First-principles data

Q: What does B2GP-PLYP-D3(BJ)//ωB97X-D3(BJ) give for gaseous Zr(OtBu)2 (name: bis(tert-butoxo)zirconium) (remark: not checked against measurements)?
A: The first vertical ionization energy is 5.59 eV, the adiabatic ionization energy (AIE) is 5.37 eV, the electron affinity (adiabatic) is 0.67 eV and the VDE of the anion is 0.75 eV.

Q: What does PBEsol on HSE06 geometries give for the model's 13 O atoms bonded to one Si and one Zr in the amorphous SiO2 in a stack of non-crystalline ZrO2 layer over a non-crystalline SiO2 underlayer (remark: atoms' shifts narrowly missed their lab check; one small model of the interface; includes this model's interface dipole)?
A: The average initial-state O 1s core-level shift relative to the mean binding energy inside the amorphous ZrO2 is -0.42 eV, the lower end of the range of initial-state O 1s binding energy shifts from the average line inside the amorphous ZrO2 is -0.67 eV and the highest initial-state O 1s binding energy shift with respect to the average inside the a-ZrO2 is 0.04 eV.

Task: estimate the r2SCAN ΔSCF result for an In atom (neighbours O at 2.02, 2.09, 2.14 and 2.21 Å; H at 1.81 Å; nearest metal Zn at 3.01 Å; 1.81 Å from the defect) at an O vacancy holding two H (charge +2; as one H on metal and a hydroxyl; the missing O was bonded to 4 In; nearest metals In at 2.0 Å, In at 2.2 Å, In at 2.3 Å, In at 2.5 Å and Ga at 3.5 Å) in amorphous InGaZnO_x (In/Ga/Zn molar ratio 3/1/2) (remark: not checked against measurements; a learned potential made the glass; includes a lasting rearrangement of the glass; without the cell's charged background, about 0.2 eV higher per unit of positive charge).
Answer: In 3d core-level binding energy shift relative to the In average in the defect-free film 0.17 eV

Q: What does scalar-relativistic LDA give for a pair of neutral Nb and Tc atoms in vacuum (lowest electronic state found, relative to the separate atoms) (remark: not checked against measurements)?
A: The two-body interaction energy at 1.3 Å separation is 28.34 eV, the two-body interaction energy at 1.4 Å separation is 12.05 eV, the two-body interaction energy at 1.5 Å separation is 2.284 eV, the two-body interaction energy at 1.6 Å separation is -3.345 eV, the two-body interaction energy at 1.8 Å separation is -7.759 eV and the two-body interaction energy at 2 Å separation is -7.984 eV.

Task: estimate the DFT (PBEsol) result for t-phase HfO2 (space group P42/nmc) with 6.25 cation% Lu and 6.25 cation% Nb (stress-free, one quasi-random Hf28Lu2Nb2O64 cell) (remark: not checked against measurements; the tetragonal cell is distorted, and is tetragonal only on average; the cell is held, and may deform if free).
Answer: ε∞ (mean) 5.22

Task: estimate the DFT (LDA) result for polar orthorhombic HfO2 (space group 29) with cation-site Ca at 3.12% and compensating O vacancies on 1.56% of the O sublattice (clamped to the polar phase's (001) plane at -2% biaxial strain, in its own lowest orientation, one quasi-random Hf31CaO63 cell) (remark: not checked against measurements).
Answer: energy relative to the polar orthorhombic Pca2_1 film -25.4 meV per formula unit

Task: estimate the transition-state theory on r2SCAN+rVV10 result for H2 adsorbed on a full inhibitor layer of butylphosphonic acid (bound by BuPO3H2 → PC4H10O3* + ½ H2; 5.4 per nm²) on Cu (111), bare (1.48 nm² cell, gas at 10 Pa) (remark: this method missed its lab check on layers' densities and losses; includes a rearrangement of the surface).
Answer: log₁₀ of the equilibrium fractional surface coverage of the undissociated molecule at 250 °C, reactions excluded -6.7

Q: What does LAK on r2SCAN geometries give for a Ga atom (bonded to 5 O; to 4 O without the defect; 3.67 Å from the defect) at an O vacancy holding one H (charge +1; as H on metal; the missing O was bonded to 1 In and 3 Ga; nearest metals Ga at 2.1 Å, Ga at 2.1 Å, In at 2.2 Å, Ga at 2.4 Å and Ga at 3.2 Å) in amorphous In-Ga oxide (In:Ga = 1:2) (remark: such values missed their lab check; a learned potential made the glass; the sign means little, as η is near 1)?
A: The ⁷¹Ga C_Q is 15.2 MHz.

Task: estimate the RPBE//rev-vdW-DF2 result for the reaction of Ni(tmeda)Cl2* with Al(CH3)2Cl* to form Ni(tmeda)Cl* and Al(CH3)2Cl2* on Al/Ni-terminated NiAl(110) (tmeda: tetramethylethylenediamine) (remark: this method puts whole depositions too far uphill).
Answer: reaction energy with each species adsorbed separately -0.81 eV

Task: estimate the ωB97M-V/C-PCM//B3LYP-D4 result for the aqueous cleavage of the Ge-O bond of GeCl2(OH)-OGeH3 (a cluster model of GeO2) by acid hydrolysis with H3O⁺ (3 further explicit waters, etchant at 1 mol/L, associative path) (remark: this method missed its lab check).
Answer: Gibbs free energy of activation ΔG‡ at 25 °C for the greatest climb from the reactants or any previously reached minimum 63.8 kJ/mol and log10 k (Eyring, per bond, k in s⁻¹, 25 °C, 1 M etchant) 1.6

Task: estimate the RPBE result for Si_Ni–V_Ni defect complex in dinickel silicide (Pnma) (remark: the same calculation in r2SCAN missed its lab check on diffusion in compounds).
Answer: effective E_f of the defect in stoichiometric material at 300 °C 2.80 eV

Task: estimate the DFT (PBEsol) result for Sc2RuIn (P4/mmm).
Answer: length of lattice vector a 3.259 Å and c-axis lattice parameter 7.087 Å
Experimentally, it has a = 3.303, c = 7.052 Å (293 K, diffraction).

Q: What does ωB97M(2) with measured sublimation enthalpies give for the reaction Ru(C6H6)(chd)(g) + 31/2 O2(g) → Ru(s) + 12 CO2(g) + 7 H2O(g) (chd: 1,3-cyclohexadiene) (remark: the same calculation in ωB97M-V missed its lab check)?
A: The enthalpy of reaction at 298 K is -67.51 eV.

Task: estimate the LAK on r2SCAN geometries result for an O atom (bonded to 2 In and 1 Ga; 3.73 Å from the defect) at interstitial H (charge -1; as a hydroxyl; nearest metals Zn at 2.6 Å, In at 2.8 Å, In at 2.9 Å, In at 3.1 Å and In at 3.1 Å) in amorphous In-Ga-Zn oxide (In:Ga:Zn = 5:1:3) (remark: such values missed their lab check; a learned potential made the glass; metals trap two of the electrons, and in HSE06 such forms are almost never as stable as charge +1; includes a lasting rearrangement of the glass).
Answer: C_Q (e²qQ/h) of ¹⁷O 3.96 MHz

Task: estimate the DFT (r2SCAN) result for a freestanding NW (wire axis ∥ [010], D = 0.44 nm) of titanium disilicide (Fddd) (with a the shortest axis and c the longest, 9 atoms per repeat, as Ti3Si6, 300 K, current along the wire) (remark: not checked against measurements; partly reconstructed from the ideal cut; magnetic here, unlike the bulk, perhaps spuriously; gapped, so only thermal carriers conduct and the value is very unsure).
Answer: G_ball 0.000 G₀, area-normalized ballistic conductance 0.000 ×10¹⁵ S/m², Sharvin conductance per unit area relative to the bulk value 0.000 and CRTA conductivity divided by the bulk value at identical τ 0.000

Task: estimate the rev-vdW-DF2//PBE0-D3(BJ) result for the gas-phase reaction Al(N(CH3)2)2Br → AlH(N(CH3)2)Br + CH3NCH2 (remark: not checked against measurements).
Answer: ΔrH(298 K) 152.1 kJ/mol

Q: What does r2SCAN+rVV10 give for the reaction P=O + NH3 → P(NH2)-OH of one molecule with one P=O bond in BPSG oxide with atomic ratios B/Si = 3/14 and P/Si = 2/14 (simulation cell Si28B6P4O75) (at one 1.45 Å bond picked for a low transition state, with the attacked P bonded to O at 1.45, O at 1.56, O at 1.57 and O at 1.58 Å, and the double bond's O to P at 1.45 Å, the 1st of 2 such, in the product) (remark: the glass is a bond-switching model)?
A: The distance from the attacked P to the double bond's O is 1.59 Å, the P(attacked)–N(molecule) distance is 1.72 Å, the N(molecule)–H(transferred) distance is 2.12 Å and the distance from the double bond's O to the transferred H is 0.98 Å.

Q: What does PBEsol on HSE06 geometries give for an As-for-Ga substitution (AsGa) in hexagonal gallium mononitride (charge +1, spin 1/2, about C3v symmetry, nucleus: Ga with 4 N at 1.93 to 2.01 Å, 3.86 Å from the atom with the most spin, mean of 6 alike) (remark: this charge is never the stable one)?
A: The nuclear quadrupole coupling constant (NQCC) of gallium-69 is 17.8 MHz and the spin-up minus spin-down electron count in the atom's Voronoi cell is 0.002 electrons.

Q: What does r2SCAN+rVV10//rev-vdW-DF2 give for the reaction Cu(dmap)2* → Cu(dmap)* + dmap* on Al-terminated θ-CuAl2(001) precovered with 15.9 Al per nm² (1.83 nm² cell, dmap: 1-dimethylamino-2-propoxide) (remark: the same calculation in rev-vdW-DF2 missed its lab check on clean surfaces' barriers; an adsorbed state may be short-lived; the surface itself rearranges)?
A: The forward activation barrier from the adsorbed reactant is 0.03 eV.

Task: estimate the hybrid DFT (HSE06) result for Zn in an interstitial position (Zn_i) in LiNbO3-type lithium metatantalate (with the pure elements as reservoirs) (remark: a lower state may be missing; the guest may have taken a host atom's site; not checked against measurements).
Answer: energy of defect formation with the Fermi level at the gap centre -0.92 eV, preferred defect charge q with the electron chemical potential at mid-gap 2 e and formation energy E_f of the defect with charge +2 for a Fermi level at the top of the valence band -6.41 eV

Task: estimate the LAK on r2SCAN geometries result for a Ga atom (bonded to 4 O; 2.72 Å from the defect) at interstitial H (charge -1; as a hydroxyl; nearest metals Ga at 2.5 Å, In at 2.6 Å, Ga at 2.7 Å, Ga at 3.0 Å and Ga at 3.1 Å) in amorphous In-Ga oxide (In:Ga = 1:5) (remark: such values missed their lab check; a learned potential made the glass; metals trap two of the electrons, and in HSE06 such forms are almost never as stable as charge +1).
Answer: ⁷¹Ga C_Q 12.0 MHz

Task: estimate the HSE06 + Boltzmann transport with a constant relaxation time result for E-phase TiNiSi (r2SCAN structure, axes b < a < c) (remark: the same calculation in r2SCAN missed its lab check on Hall coefficients for a constant mean free path).
Answer: 295 K ordinary Hall coeff. (low field, B along a, − for electrons, + for holes) -202 ×10⁻¹⁰ m³/C, ordinary Hall coefficient R0 at 295 K in a weak field parallel to b (negative for electron-like carriers) 56.1 ×10⁻¹⁰ m³/C, ordinary Hall resistivity per unit field ρH/B at 295 K for weak B along c (negative for electron-like conduction) -2.51 ×10⁻¹⁰ m³/C and ordinary Hall coefficient R0 in the weak-field limit at 295 K, averaged over directions (negative for electron-like carriers) -49.4 ×10⁻¹⁰ m³/C

Q: What does HSE06 (partly with r2SCAN force constants) + T-matrix and Boltzmann transport give for an O-for-P substitution (OP) in zinc-blende gallium monophosphide (charge -1, no free-carrier scattering, 1e20 defects/cm³) (remark: the same calculation in r2SCAN missed its lab check on dopants that give free carriers; the defect's scattering is probably a little low; from a small supercell, whose images affect the defect strongly)?
A: The κL at 200 K is 55.2 W/(m K), the κL at 400 K is 31.2 W/(m K) and the κL at 600 K is 22.6 W/(m K).

Task: estimate the r2SCAN ΔSCF on r2SCAN+rVV10 geometries result for a surface O atom (bonded to H and Si, and to Hf of the adsorbate; level with the adsorbate-free surface's top heavy atom) beside the adsorbed product of the step O-HfI3* + H2S → O-HfI2(SH)* + HI (earlier: HfI4 binds at O-H and loses I as HI) on α-cristobalite SiO2(101) with 4.9 Q³ silanols/nm² (coverage 0.61 per nm²) (remark: its lab check passed, but had no case like this; the product may have lower forms).
Answer: O 1s binding energy (referenced to the vacuum level of the adsorbate-free surface, calibrated to one measured line) 539.44 eV, O 1s BE shift from the substrate signal 1.47 eV, O 1s initial-state shift vs. the substrate line 1.49 eV and relaxation contribution to the O 1s chemical shift with respect to the substrate peak -0.02 eV

Q: What does r2SCAN+rVV10 give for one sodium atom on an unsupported 1T-TiS2 monolayer with two sulfur vacancies, one on each side, at the closest possible distance (at the transition state for passing through)?
A: The absolute out-of-plane displacement from the sheet mid-plane is 0.73 Å, the Bader effective charge of Na, positive for electron loss is 0.86 e, the μ_Na (Hirshfeld) is 0.00 Bohr magnetons, the N↑ − N↓ is 3 Bohr magnetons, the distance of closest approach between Na and S atoms is 2.80 Å and the distance of closest approach between Na and Ti atoms is 2.93 Å.

Task: estimate the r2SCAN ΔSCF on r2SCAN+rVV10 geometries result for a C atom (bonded to 2 O, and to O of the surface) of intact adsorbed CO2 on bare MgO(100) (coverage 0.71 per nm²) (remark: not checked against measurements).
Answer: C 1s initial-state shift vs. C bound to 2 O in CO2(g) -1.32 eV

Task: estimate the harmonic transition-state theory on optB88-vdW//rev-vdW-DF2 result for Si2H6* dissociation to 2 SiH3* on the Mo(110) surface covered with 2.9 (CH3)3CN per nm² (1.75 nm² cell) (remark: the same calculation in rev-vdW-DF2 missed its lab check on clean surfaces' barriers; it may split as it lands; the path may rise further; only an estimate, as no saddle converged).
Answer: log10(k1/s⁻¹), forward step, T = 200 °C 8.2, log10(k1/s⁻¹), forward step, T = 300 °C 8.7 and log10(k1/s⁻¹), forward step, T = 400 °C 9.0

Q: What does RPBE on rescaled r2SCAN geometries give for a suspended (0001)-oriented film, 1.11 nm in thickness, of molybdenum monophosphide (P-6m2) (7 atomic layers, both faces P-terminated)?
A: The N(EF) is 0.364 states/(eV atom).

Task: estimate the DFT (r2SCAN) result for an In atom (bonded to 5 O at 2.08 to 2.63 Å) in amorphous In-Ga-Zn oxide (In:Ga:Zn = 1:3:6) (defect-free, quenched sample 2) (remark: such values missed their lab check, which had only other elements; a learned potential made the glass).
Answer: ¹¹⁵In nuclear quadrupole coupling constant (C_Q) 243 MHz and quadrupole asymmetry parameter η 0.66

Task: estimate the B2GP-PLYP-D3(BJ)//ωB97X-D3(BJ) result for the electron-impact fragmentation of Ru(CO)3(PF3) gas into the positive ion Ru(CO)3⁺ and the negative ion PF3⁻ (remark: not checked against measurements).
Answer: 0 K thermochemical threshold energy 9.96 eV

Q: What does harmonic transition-state theory on RPBE//rev-vdW-DF2 give for the reaction SiH2Cl2* → SiHCl2* + H* on Si-terminated CoSi2(111) precovered with 6.3 CH2CHCH2 per nm² (1.12 nm² cell) (remark: the surface itself rearranges; the search may have missed a lower arrangement of the layer; the barrier may be too low, as DFT didn't follow the whole path; a lower path may have been missed; the reactant is unbound in this method, so this means little)?
A: The log10(k1/s⁻¹), forward step, T = 200 °C is -16.4, the log10(k1/s⁻¹), forward step, T = 300 °C is -11.5 and the log10(k1/s⁻¹), forward step, T = 400 °C is -8.0.

Task: estimate the ωB97M-V/SMD//B3LYP-D4 with 12 explicit outer waters result for aqueous-phase [Al(C4H4O6)(H2O)4]+ (octahedral, singlet, ligand bound by 1 alcohol O and 1 carboxyl O, protonated at alcohol O and carboxyl O; ligand, in any protonation state: L-tartrate).
Answer: Σq_IAO(outer H2O) 0.41 e